Simulation summary

- HgZnIn4O8 (space group F-43m, #216): HSE06@PBE computed smallest direct gap 1.917 eV
- MgCdZn4O6 (space group P2/m): HSE06@PBE computed smallest direct gap 2.706 eV
- ordered In0.125Al0.875N (space group P4/mmm, #123), +1% equibiaxial strain in (001): HSE06@PBE computed smallest direct gap 4.724 eV
- ordered Ga0.5Al0.5N (space group Pmc21, #26): HSE06@PBE computed smallest direct gap 4.360 eV
- ordered Mo0.25W0.75S2 (space group Imm2, #44), +0.8% equibiaxial strain in (001): PBE+D3(BJ) computed smallest direct gap 1.538 eV; vs observed: Mo0.25W0.75S2 (alloy, P63/mmc): band gap 2.27 eV (1 layer, 300 K, scanning tunnelling spectroscopy)
- Mo3WS5Se3 (space group P3m1, #156): DFT-LDA computed smallest direct gap 1.403 eV
- ordered Cd0.25Zn0.75S (space group P3m1, #156): GW (G₀W₀@PBE) computed smallest direct gap 2.704 eV; vs observed: Cd0.25Zn0.75S (alloy, P63mc): band gap 3.2 eV (film, optical absorption)
- GeSn5N8 (space group Pm): PBE0@PBE computed smallest direct gap 1.816 eV
- ilmenite MgSnO3, at a pressure of 3 GPa: HSE06@PBE computed smallest direct gap 4.696 eV
- tetragonal GeO2, ε_[100] = -0.8%, uniaxial: HSE06@PBE computed smallest direct gap 2.986 eV; vs observed: unstrained GeO2 (rutile, P42/mnm): band gap 4.68 eV
- Ba3ZrTi2O9 (space group Pmm2, #25): HSE06 hybrid DFT computed smallest direct gap 3.987 eV
- CsRbSn2Cl6 (space group P4/mmm), on the lattice of CsRbSn2Br6: HSE06@PBE computed smallest direct gap 2.222 eV
- HgO (space group P3221, #154), +0.75% equibiaxial strain in (0001): GW (G₀W₀@PBE) computed smallest direct gap 2.268 eV
- Ga2AlP3 (space group P3m1, #156): GGA-PBEsol computed smallest direct gap 1.987 eV
- Zn3PbSn2P6 (space group P-4m2, #115), -3.6% equibiaxial strain in (100): HSE03 computed smallest direct gap 0.462 eV
- LaGe2TaO8 (space group I-4m2, #119): B3LYP computed smallest direct gap 4.999 eV